Crystal, Space group, Case, expt., Theory, Remark, Result
In3AlAsSb3, Amm2, -, -, optPBE-vdW, -, calculated electronic gap between occupied and empty levels 0.089 eV
cubic MnIrCoGe, F-43m, -, -, HSE, -, stiffness matrix element C44 107.4 GPa; largest local spin magnetic moment μ_spin 3.870 μB; ν_H 0.316
B2 cesium hydride, -, -, CsH (Fm-3m): volume 32.40 Å³/atom (diffraction), PET-OMAD-S (machine-learned potential), -, atomic volume 26.0 Å3/atom
hexagonal GeSi2C2Sn, P63mc, "V_Ge^0 defect, 36-atom host supercell, chemical potentials taken from the elemental phases", -, LDA, doubtful: it includes the strain energy of another functional's geometry, E_form 0.92 eV
orthorhombic NpSi, Cmcm, -, -, r²SCAN, -, lattice constant a 3.532 Å; unit cell dimension b 11.62 Å; lattice parameter c 6.855 Å; density 12.52 g/cm3; mean nearest-neighbor separation 2.374 Å; shortest interatomic distance 2.334 Å
triclinic Pt4Cu5Al(100) surface, P-1, 8.4 Å slab, -, r2SCAN+SOC, -, electron work function 4.87 eV
monoclinic Ta3W2Mo3P8, Pm, "W_Ta^0 defect (site 2 of 3), periodic cell with 32 atoms", -, r2SCAN+SOC, -, mean density of states in a window of roughly ±0.4 eV centred on E_F 0.395 states/eV per atom
orthorhombic Ba2Ga3Sn, Pmm2, "Sn_Ga^0 defect (next to 2 Ga and 1 Sn), 24-atom host supercell, chemical potentials taken from the elemental phases", -, r²SCAN, -, E_form -0.10 eV